Computed values

## monoclinic ordered Cs0.5K0.5SbO2 [No. 5]
HSE06 results
calculated bandgap energy: 3.3 eV

## Ge5C [P21], +4.5% uniaxial strain along [010], other dimensions held
HSE06 results
remark: doubtful: it relaxed to a cell whose proportions differ from the given one's by over 8%
calculated bandgap energy: 0.0 eV

## tetragonal ZnNiPtAg [No. 119], on the lattice of MgPtNiZn
PBEsol results
net magnetization: 0.0 μB/atom

## orthorhombic Au2V [No. 63]
HSE06 results
net magnetization: 0.0 μB/atom

## tetragonal KN3 [I4/mcm]
LDA results
calculated E_g (direct): 4.106 eV

## orthorhombic PtNa2Se2 [No. 36], +2.4% uniaxial strain along [010]
HSE06 results
first-shell Pt bond distance (max.): 2.472 Å
mean transverse normal strain: -0.741 %

## tetragonal AuKC2 [No. 131]
HSE06 results
calculated bandgap energy: 3.1 eV

## GaAl2P2As [I-4m2], +3% biaxial strain in the (001) plane
PBEsol results
volume: 22 Å3/atom

## δ′-NbN [P63/mmc], -0.8% uniaxial strain along [0001]
HSE12 results
volume: 10 Å3/atom
lab value: unstrained NbN (P63/mmc): volume = 10.55 Å³/atom (diffraction)

## tetragonal SrAl2S4 (strontium thioaluminate) [No. 97], +0.8% biaxial strain in the (110) plane
PBEsol results
energy difference ΔE with respect to the unstrained lattice: 0.872 meV atom⁻¹
mean in-plane stress σ_∥ (positive = tensile): 0.759 GPa

## monoclinic Ca3P2O8 [No. 12]
r2SCAN results
volume: 11 Å3/atom
lab value: Ca3P2O8 (R-3m): volume = 11.42 Å³/atom (diffraction)

## Na3Sr3AsSb2 [P-62m]
r2SCAN+SOC results
calculated bandgap energy: 1.5 eV

## rhombohedral perovskite lanthanum gallate, +2.4% biaxial strain in the (0001) plane
PBEsol results
low-frequency dielectric constant: 37
lab value: unstrained LaGaO3 (Pnma): static permittivity = 25 (single crystal)

## trigonal ScAg2CsP2O8 [No. 164]
HSE12 results
calculated bandgap energy: 4.7 eV

## tetragonal Ge2Nb4GaSiSb4 [No. 121]
HSE06 results
volume: 19 Å3/atom

## rhombohedral CdUNAs [No. 166]
PBEsol results
remark: doubtful
maximum local spin moment: 0.818 Bohr magnetons